Simulation summary

orthorhombic BaSiN2 [Cmce]
functional: an estimate of Ce³⁺'s light (PBEsol ΔSCF and a learned potential's force constants, scaled to measurement)
estimated Ce³⁺ 5d–4f photoluminescence (PL) energy: 2.96 eV